Calculated properties

Crystal & Symmetry & System & Functional & Result & measured \\
\hline
Mg2STe3Zn2 & Pmm2 & uniaxial strain ∥ [100]: +2% & HSE06 hybrid DFT & calculated lowest direct bandgap 2.174 eV & - \\
Ag2O4SiZn & Pc & - & HSE06 hybrid DFT & calculated lowest direct bandgap 2.300 eV & - \\
Ga2InLuN4 & I-4 & - & optB88-vdW & calculated lowest direct bandgap 1.468 eV & - \\
Ag2MgSe4Ti & I-4 & [110], [001] shear strain component = +0.75% & TASK & calculated lowest direct bandgap 1.969 eV & - \\
Bi2HfMgO6 & R3 & [11-20], [0001] shear strain component = +1.5% & HSE06 hybrid DFT & calculated lowest direct bandgap 4.465 eV; strain energy E_s 0.293 meV per atom; shear component of the stress tensor 0.431 GPa & - \\
BrK & P4_2/mnm & - & sX-LDA & calculated lowest direct bandgap 4.867 eV & BrK (Fm-3m): band gap 7.4 eV \\
Hf3O8Ti & Immm & at the lattice parameters of Hf3SiO8 & HSE06 hybrid DFT & calculated lowest direct bandgap 4.522 eV & - \\
CdMgSSe & P-4m2 & - & HISS+SOC & calculated lowest direct bandgap 3.060 eV & - \\
Al5As3Sb2 & Imm2 & biaxial ε_∥ = +1%, (001) plane & r²SCAN0 & calculated lowest direct bandgap 2.271 eV & - \\
BrCl2Cs & R-3m & - & HSE06 hybrid DFT & calculated lowest direct bandgap 3.946 eV & - \\
AuBa2O4Sc & P4/mmm & at the lattice parameters of Ba2ScAgO4 & r²SCAN+D3(BJ)-ATM & calculated lowest direct bandgap 2.338 eV & - \\
calcium ferrite-type In2O4Sr & - & uniaxial strain ∥ [001]: +2.4% & MGGAC & calculated lowest direct bandgap 2.942 eV & unstrained In2O4Sr (tunnel structure, Pnma): band gap 3.6 eV \\
Ag2Cl6GeSn & R3 & - & HSE06 hybrid DFT & calculated lowest direct bandgap 4.449 eV & - \\
Cd2Pb3S2Te3 & R3m & - & HSE06 hybrid DFT & calculated lowest direct bandgap 0.997 eV & - \\
CaGeSr & F-43m & - & DFT (PBEsol) & calculated lowest direct bandgap 0.380 eV & - \\
Na2Al2S3Se & C2 & - & DFT (PBEsol) & calculated lowest direct bandgap 3.230 eV & - \\
SnTe4Zn2 & I-4 & - & RS-DDH & calculated lowest direct bandgap 1.036 eV & - \\
rock-salt LaN & Fm-3m & - & GW (G0W0@HSE06) & calculated lowest direct bandgap 0.539 eV & - \\
wurtzite BP & P63mc & -1.2% uniaxial strain along [0001] & HSE06 hybrid DFT & calculated lowest direct bandgap 3.593 eV & BP (F-43m): smallest direct gap 4.25 eV (film, photo- and electroreflectance) \\
N2SiSr & I-42d & at the lattice parameters of SrGeN2 & HSE06 hybrid DFT & calculated lowest direct bandgap 4.315 eV & unstrained N2SiSr (P21/c): band gap 4.2 eV (powder, diffuse reflectance) \\
Ge4SiSn & Imm2 & pressure: 3 GPa & HSE06 hybrid DFT & calculated lowest direct bandgap 0.659 eV & - \\
In2N4ScY & R-3m & pressure: 10 GPa & GW (G0W0@r²SCAN) & calculated lowest direct bandgap 3.314 eV & - \\
CdMg2S2Se & R3m & pressure: 4 GPa & evGW0@r²SCAN & calculated lowest direct bandgap 3.296 eV & - \\
GaI4NaRb2 & P2/m & pressure: 2 GPa & HSE06 hybrid DFT & calculated lowest direct bandgap 3.720 eV & - \\